Simulation summary

| Formula | Symmetry | System | Method | Remark | Result | expt. |
|---|---|---|---|---|---|---|
| Nb7Ni | R-3m | on the lattice of Nb7Pt | GGA-PBEsol | - | density of states N(E) averaged over approximately EF ± 0.4 eV 1.003 states/eV per atom | - |
| NbSn2S6 | C2/m, No. 12 | uniaxial [001] strain of -3% | SOGGA | - | calculated band-gap energy 0.00 eV | - |
| SrCuSBr | P4/nmm, No. 129 | - | LDA+SOC | - | calculated lowest direct band-gap energy E_dir 0.458 eV | - |
| PtGeO2 | P4/nmm, No. 129 | - | vdW-DF-cx | - | density of states N(E) averaged over approximately EF ± 0.2 eV 0.679 states/eV per atom | - |
| C20H10N4S2 | P-1 | at 1 GPa | rVV10 | without LO-TO splitting | highest phonon wavenumber at q = 0 (without LO–TO splitting) 3153 cm⁻¹ | - |
| NbFeIr2 | P4/mmm | - | r²SCAN | doubtful | bulk modulus K 260 GPa | - |
| chalcopyrite AgInS2 | - | uniaxial [110] strain of -1% | r²SCAN | - | me* 0.13 m0 | - |
| AgCuMgSiS4 | I-4, No. 82 | - | PET-OMAD-S+D3(BJ) (machine-learned potential) | - | elastic tensor component C44 31.23 GPa; VRH Poisson's ratio 0.386; speed of sound (longitudinal, polycrystalline) 5.294 km/s; polycrystalline transverse sound velocity 2.284 km/s; Debye characteristic temperature from elastic data 288.1 K | - |
| CdMnS2 | Cm, No. 8 | (100) in-plane biaxial strain of +1%, no out-of-plane cell relaxation | SCAN | - | calculated band-gap energy 1.80 eV | unstrained Mn0.5Cd0.5S (alloy): optical gap = 2.24 eV (powder, direct-gap plot, (αhν)^2, diffuse reflectance Tauc plot) |
| CO2 | Pbcn, No. 60 | - | RS-DDH | - | calculated band-gap energy 11.67 eV | - |
| BeAu2SiTe4 | I-42m | - | MACE-MPA-0 (machine-learned potential) | - | mean atomic volume 28.4 Å^3/atom | - |
| TiTa2S2Se4 | P3m1 | - | MS2 | - | reflectance R at λ = 589 nm 26.08 %; refractive index at 589 nm 2.957; absorption index k at 589 nm 0.586; refractive index at 193 nm 1.799; absorption index k at 193 nm 2.091 | - |
| ZnAs2Te | R3m, No. 160 | under biaxial strain of +1% in the (0001) plane | LC-ωPBE | doubtful: the step to a band edge, which was taken from another method's bands, may not hold here | calculated band-gap energy 4.66 eV | - |
| CdSnSTe | Pm, No. 6 | - | HSE | doubtful: it includes the strain energy of another functional's geometry | relative energy E_rel (reference: P21/m ordering) -35.19 meV per atom | - |
| Ti2In3 | Fdd2 | - | mBEEF | - | density of states N(E) averaged over approximately EF ± 0.2 eV 0.603 states/eV per atom | - |
| Ga7AlP2Sb6 | R3m | - | PET-MAD-S 1.6 (machine-learned potential) | - | bulk modulus K 55 GPa | - |
| MnCoCdSi | P4mm, No. 99 | - | revTPSS | - | net spin moment 0.64 μB/atom | - |
| Mo4WAl | C2/m | +1% biaxial strain in the (001) plane | HSE | - | mean atomic volume 15.5 Å^3/atom | - |
| CoPt | P4/nmm, No. 129 | - | HSE | - | density of states N(E) averaged over approximately EF ± 0.2 eV 0.463 states/eV per atom; electron spin polarization in an energy window around EF -51.40 %; maximum local spin moment 2.263 μB | CoPt (P4/mmm): ordered moment = 1.7 μB (powder, for Co, neutron diffraction) |
| MoZn | I4/mmm | +1% biaxial strain in the (100) plane | HSE | - | density of states N(E) averaged over approximately EF ± 0.2 eV 0.253 states/eV per atom; total energy per atom referenced to zero strain 2.866 meV per atom; half-trace of the in-plane stress tensor (compression negative) 3.046 GPa | - |
| Cd3Zn2STe4 | Cm, No. 8 | - | LDA | - | calculated lowest direct band-gap energy E_dir 0.518 eV | - |
| ScNi2 | Fd-3m | - | HSE | - | density of states N(E) averaged over approximately EF ± 0.2 eV 0.454 states/eV per atom | - |
| Mg2ScPd3 | P4/mmm, No. 123 | - | GGA-PBEsol | - | lattice constant a 3.237 Å; c-axis lattice parameter 9.304 Å; theoretical density 7.034 g/cm^3; average nearest-neighbor distance 2.757 Å | - |
| KAgMnCl6 | P312, No. 149 | - | GGA-PBEsol | - | elastic tensor component C44 6.22 GPa; maximum local spin moment 2.749 μB; VRH Poisson's ratio 0.364; speed of sound (longitudinal, polycrystalline) 2.798 km/s; polycrystalline transverse sound velocity 1.294 km/s; Debye characteristic temperature from elastic data 144.3 K | - |